With r²SCAN, we obtain for niobium dioxide fluoride (P3₁21) a theoretical least direct gap of 3.19 eV. Experiment gives NbO2F (alloy, Pm-3m) a band gap of 3.1 eV (diffuse reflectance).
Calculations on ScNi₂B₂ (I4/mmm) with r²SCAN+rVV10 yield a theoretical band gap of 0.00 eV.
With r²SCAN, we obtain for Na3Ca2Ac3S8 (R-3m) a density of 4.28 g/cm³, an energy above competing phases of 35 meV/atom and a cohesive energy of 4.76 eV/atom.
Calculations on Li3Co2Ge2 (R-3m) with r²SCAN yield a net magnetic moment of 0.00 μB per atom.
With r²SCAN+U, we obtain for FeMoO(PO₄) (P4₁22) a largest altermagnetic splitting of 0.58 eV, a mean altermagnetic splitting of 0.124 eV and a lead of the best altermagnetic order over the best other of 3.5 meV per magnetic atom.
With r²SCAN, we obtain for Zr₂Co₃Al (P3̄m1) a net magnetic moment of 0.33 μB per atom.
Calculations on Zr(IO₃)₄ (P4/n) with r²SCAN+rVV10 yield a net magnetic moment of 0.00 μB per atom.
With r²SCAN, we obtain for LiGe (P4₂/mmc) a formation energy of -0.21 eV per atom.